We ran SevenNet-0 (machine-learned potential) on B1 CdO (-0.75% isotropic strain within the (111) plane) (remark: without LO-TO splitting) and found that its highest Γ-point phonon frequency is 248 cm-1. When unstrained CdO (rocksalt, Fm-3m) is measured, the highest zone-centre phonon is 262 cm⁻¹ (infrared measurements).
When antifluorite Na2O (at 2.5 gigapascals) is calculated with PBEsol (remark: without LO-TO splitting), the highest Γ-point phonon frequency is 311 cm-1.
When zinc-blende CdSe (F-43m) (at 4.5 gigapascals) is calculated with PBEsol (remark: without LO-TO splitting), the highest Γ-point phonon frequency is 191 cm-1. When CdSe (zincblende, F-43m) at ambient pressure is measured, the zone-centre TO phonon is 169 cm⁻¹ (300 K).
When cubic RuAl (Pm-3m) (same cell size and shape as RuSi) is calculated with PBEsol (remark: without LO-TO splitting), the highest Γ-point phonon frequency is 364 cm-1.
We ran MACE-MPA-0 (machine-learned potential) on CoAl (Pm-3m) (on the lattice of IrAl) (remark: without LO-TO splitting) and found that its highest Γ-point phonon frequency is 199 cm-1.
We ran PBEsol on coloradoite (HgTe) (at 8 gigapascals) (remark: without LO-TO splitting) and found that its highest Γ-point phonon frequency is 148 cm-1. When HgTe (zinc blende, F-43m) is measured, the highest zone-centre phonon is 116 cm⁻¹ (film, 1.5 K, resonant Raman scattering).
We ran PBEsol on tetragonal ZnF2 (remark: without LO-TO splitting) and found that its highest Γ-point phonon frequency is 507 cm-1. Experimentally, ZnF2 (P42/mnm) has a highest zone-centre phonon of 522 cm⁻¹ (rutile, single crystal, B2g mode).
When tetragonal ZrTaCN (P4/mmm) is calculated with LDA (remark: without LO-TO splitting), the highest Γ-point phonon frequency is 631 cm-1.
When tetragonal Hf2AlNbN4 (I-4m2) is calculated with PBEsol (remark: without LO-TO splitting), the highest Γ-point phonon frequency is 658 cm-1.
We ran PBEsol on β-Li3Sb (under uniaxial strain of -0.5% in the [111] direction) (remark: without LO-TO splitting) and found that its highest Γ-point phonon frequency is 351 cm-1.
When scheelite-type KTcO4 (I41/a) is calculated with PBEsol (remark: without LO-TO splitting), the highest Γ-point phonon frequency is 922 cm-1.
When α-Ti (P6_3/mmc) (-2.4% isotropic strain within the (0001) plane) is calculated with r2SCAN (remark: without LO-TO splitting), the highest Γ-point phonon frequency is 191 cm-1.
When SrIn4 (I4/mmm) is calculated with PBEsol (remark: without LO-TO splitting), the highest Γ-point phonon frequency is 177 cm-1.
We ran PBEsol on alpha-CaF2 (-1.5% isotropic strain within the (001) plane) (remark: without LO-TO splitting) and found that its highest Γ-point phonon frequency is 338 cm-1. Experiment gives unstrained CaF2 (fluorite, Fm-3m) a highest zone-centre phonon of 320 cm⁻¹ (Raman spectroscopy).
We ran PET-OMAD-S (machine-learned potential) on trigonal Ga2InP3 (P3m1) (remark: without LO-TO splitting) and found that its highest Γ-point phonon frequency is 361 cm-1.
When hexagonal Ni3Pd (P6_3/mmc) is calculated with PET-OMat-S (machine-learned potential) (remark: without LO-TO splitting), the highest Γ-point phonon frequency is 263 cm-1.